DFT results

## chalcopyrite AgGaSe2 in I-42d, at 4 GPa
HSE06 results
volume: 23.6 Å³ per atom
experimental value: AgGaSe2 (I-42d) at ambient pressure: volume 24.26 Å³/atom (diffraction)

## Pb2TiO4 in I4/mmm
r²SCAN results
volume: 14.1 Å³ per atom

## Sc₆NiPt₃Cu₆ in P6̄, under 6 GPa pressure
PBEsol results
volume: 15.6 Å³ per atom

## CoPSe in P21/c, at 12 GPa
PBEsol results
volume: 13.5 Å³ per atom

## BaVS₃ in Pm3̄m, under 6 GPa pressure
PBEsol results
volume: 19.2 Å³ per atom
experimental value: BaVS3 (P63/mmc) at ambient pressure: volume 22.06 Å³/atom (diffraction)

## TiB in Pnma, +2.4% biaxial strain in the (010) plane
CHGNet 0.3.0 (machine-learned potential) results
volume: 11.0 Å³ per atom
experimental value: unstrained TiB (Pnma): volume 10.67 Å³/atom (diffraction)

## V₆SnSb in Pm3̄
r²SCAN results
volume: 14.9 Å³ per atom

## ZrFePd₂ in I4/mmm
SevenNet-l3i5 (machine-learned potential) results
volume: 15.7 Å³ per atom

## WMoRuNi in Pmm2, +0.8% uniaxial strain parallel to [010]
r²SCAN results
volume: 14.0 Å³ per atom

## CdPbSeTe in P4/nmm
PBEsol results
volume: 28.4 Å³ per atom

## Pb₄Zn₂Se₃Te₃ in Cm, under 1.5 GPa pressure
PBEsol results
volume: 28.1 Å³ per atom

## Ag₂CaSiS₄ in Pmn2₁, biaxially strained by +3% in the (001) plane
LDA results
volume: 21.9 Å³ per atom

## Ba4Hf3O10 in I4/mmm, -1% uniaxial strain along [001]
HSE06 results
volume: 15.2 Å³ per atom

## Y₂TaN₃O in Immm, under 10 GPa pressure
HSE06 results
volume: 12.9 Å³ per atom

## BaPt₃Cu₂ in P6/mmm, +2.4% uniaxial strain parallel to [0001]
r²SCAN results
volume: 18.2 Å³ per atom

## Ru₂CuAl₆ in C2/c
MACE-MPA-0 (machine-learned potential) results
volume: 16.7 Å³ per atom